Calculated properties

According to PET-MAD-S 1.6 (machine-learned potential), MgLaPt2Al2 (P-3m1) has a mean atomic volume of 19.6 Å³/atom.
As measured, AgAlS2 (I-42d) has a volume of 20.80 Å³/atom (diffraction). According to HSE06, chalcopyrite AgAlS2 (I-42d) has a mean atomic volume of 21.3 Å³/atom.
According to r2SCAN+SOC, Sn3Cu2AgS8 (R-3m) has a mean atomic volume of 21.5 Å³/atom.
At the r2SCAN+D3(BJ) level, β-KrF2 (P42/mnm) (at 2 GPa) shows a mean atomic volume of 17.9 Å³/atom.
Experiment gives InAs (F-43m) at ambient pressure a volume of 27.79 Å³/atom (diffraction). According to LDA, rocksalt indium monoarsenide (at 2 GPa) has a mean atomic volume of 21.3 Å³/atom.
According to PET-OMat-S (machine-learned potential), ordered PbSe0.4Te0.6 (Immm) has a mean atomic volume of 33.2 Å³/atom.
At the PBEsol level, NbSn3S5Se3 (Cm) shows a mean atomic volume of 24.0 Å³/atom.
According to r2SCAN, Mg2ScCd (I4/mmm) has a mean atomic volume of 21.8 Å³/atom.
According to SevenNet-0 (machine-learned potential), Nb6WPd (I4/mmm) has a mean atomic volume of 17.6 Å³/atom.
According to PBEsol, KScRu2O6 (P4/mmm) (at 6 GPa) has a mean atomic volume of 11.0 Å³/atom.
According to PBEsol, LiS (P63/mmc) has a mean atomic volume of 15.8 Å³/atom.
According to PBEsol, Y3C2 (R-3m) (at 5 GPa) has a mean atomic volume of 19.1 Å³/atom.
At the PBEsol level, Ir5Ga3 (Cmmm) shows a mean atomic volume of 14.0 Å³/atom.
At the PBEsol level, AuSnSb (P213) (+1% biaxial strain in the (001) plane) shows a mean atomic volume of 24.6 Å³/atom.
At the LDA level, YAu4Hg2 (I4/mmm) shows a mean atomic volume of 19.4 Å³/atom.
According to PBEsol, BaScAuSe3 (P21/m) has a mean atomic volume of 24.7 Å³/atom.
At the HSE06 level, Sc3CoRh2Pt6 (C2/m) (-3.6% biaxial strain in the (001) plane) shows a mean atomic volume of 14.6 Å³/atom.
According to r2SCAN, Zn3Hg3S5Se (P1) has a mean atomic volume of 23.1 Å³/atom.
At the r2SCAN level, Y3Cu4Ge4 (Immm) (+1.5% uniaxial strain along [001]) shows a mean atomic volume of 17.7 Å³/atom.
According to PET-OMat-S+D3(BJ) (machine-learned potential), SrSc2S3O (Cmc21) has a mean atomic volume of 19.0 Å³/atom.
Measurements on InS (Pnnm) at ambient pressure find a volume of 23.29 Å³/atom (diffraction). According to MS-PBEl, indium(II) sulfide (InS) (I4/mmm) (at 1.5 GPa) has a mean atomic volume of 22.2 Å³/atom.
According to PBEsol, La2NiSnO6 (P4/mmm) (remark: doubtful) has a mean atomic volume of 12.4 Å³/atom.
According to HISS, Mn2Fe3Pt2Co (Pmm2) (remark: doubtful: the cell isn't fully relaxed) has a mean atomic volume of 14.4 Å³/atom.
According to HSE06, Zn4HgSeTe4 (I4mm) has a mean atomic volume of 25.5 Å³/atom.
At the r2SCAN level, CaZn3In (I4mm) (+2% biaxial strain in the (100) plane) shows a mean atomic volume of 21.1 Å³/atom.
At the SevenNet-l3i5 (machine-learned potential) level, CdInSbSe (R3m) shows a mean atomic volume of 33.6 Å³/atom.
At the PET-OMat-S (machine-learned potential) level, NiCo3Ag3Cu (P-4m2) shows a mean atomic volume of 13.6 Å³/atom.
At the PET-OMat-S (machine-learned potential) level, Tb6FeBi2 (P-62m) shows a mean atomic volume of 28.2 Å³/atom.
According to rev-vdW-DF2, In5GaSe6 (Cm) has a mean atomic volume of 29.0 Å³/atom.
At the optB88-vdW level, carbon diselenide (CSe2) (P42/mnm) (at 1.5 GPa) shows a mean atomic volume of 26.3 Å³/atom.
At the PBEsol level, Ti6Sc2N (P-3m1) shows a mean atomic volume of 16.6 Å³/atom.
At the PBEsol level, WV4 (I4/m) shows a mean atomic volume of 13.6 Å³/atom.